With SevenNet-l3i5 (machine-learned potential), we obtain for Ru₂BaSrO₆ in I4̄2m a frequency of the lowest Γ-point optical mode (negative values denote imaginary frequencies) of -26.31 cm⁻¹.

With r²SCAN, we obtain for NbWTa in P3m1 a DOS near E_F (about ±0.2 eV) of 0.891 states/eV per atom and a mean Fermi speed of 5.380 10⁵ m/s.

With GGA-PBE, we obtain for Cd₂Co₂N in Cmmm (remark: not the ground state) a ΔH_f of 0.37 eV atom⁻¹.

With SevenNet-0+D3(BJ) (machine-learned potential), we obtain for GaAlCu₂O₄ in P3̄m1 a second-order elastic constant C44 of 21.57 GPa, a Poisson's ratio ν_H in the Hill approximation of 0.351, a polycrystalline longitudinal sound velocity of 6.620 km/s, a polycrystalline transverse sound velocity of 3.169 km/s and a Θ_D (elastic) of 484.0 K.

With PET-MAD-S 1.6 (machine-learned potential), we obtain for Ga₄Ni₃Pt in R3 (under biaxial strain of +1% in the (0001) plane) a strain energy E_s of 1.719 meV per atom and an average in-plane stress (tensile positive) of 2.071 GPa.

With GGA-PBE, we obtain for WZrO₂ in P6̄ (at a pressure of 2 GPa) a change in cell volume of -0.917 %.

Calculations on AgTe in F-43m with MS2 yield a cell volume per atom of 29.6 Å3/atom. Measurements on AgTe (Pnma) find a volume of 25.74 Å³/atom (diffraction).

Calculations on Hf₄CaSrSn₂O₁₂ in I4/mmm (lattice parameters set to Sn₂SrCaTi₄O₁₂ values) with r²SCAN yield a calculated direct band gap of 3.399 eV.

Calculations on Pt₄P₇Sb in R3 with LDA yield a calculated bandgap energy of 0.66 eV.

Calculations on Ni₂WTi in P4/mmm with WC (remark: doubtful) yield a net magnetization of 0.00 μB per atom.

Calculations on YSc2Al2Sb5 in R3m with MACE-MPA-0 (machine-learned potential) yield a ΔH_f of -0.50 eV atom⁻¹.

Calculations on SiC in P3m1 with PW91 yield a ΔH_f of -0.25 eV atom⁻¹. In experiments on SiC (phase not stated), the formation enthalpy is -65.3 kJ/mol (298 K, marked uncertain).